Calculated properties

Nb<sub>2</sub>Ni [No. 69]
functional: PBEsol
remark: without LO-TO splitting
highest-frequency Γ mode without LO–TO splitting: 236 cm⁻¹

AlB<sub>2</sub>P<sub>3</sub> [No. 156], at 12 GPa
functional: PBEsol
remark: without LO-TO splitting
highest-frequency Γ mode without LO–TO splitting: 791 cm⁻¹

Ti5Ir [P4/mmm]
functional: HSE06
remark: without LO-TO splitting
highest-frequency Γ mode without LO–TO splitting: 343 cm⁻¹

tetradymite-type Sb<sub>2</sub>SeTe<sub>2</sub>, +4.5% shear strain between [1-100] and [0001]
functional: rVV10
remark: without LO-TO splitting
highest-frequency Γ mode without LO–TO splitting: 168 cm⁻¹
measured: unstrained Sb2SeTe2 (rhombohedral tetradymite-type, R-3m): highest zone-centre phonon 168 cm⁻¹ (300 K, polarised micro-Raman)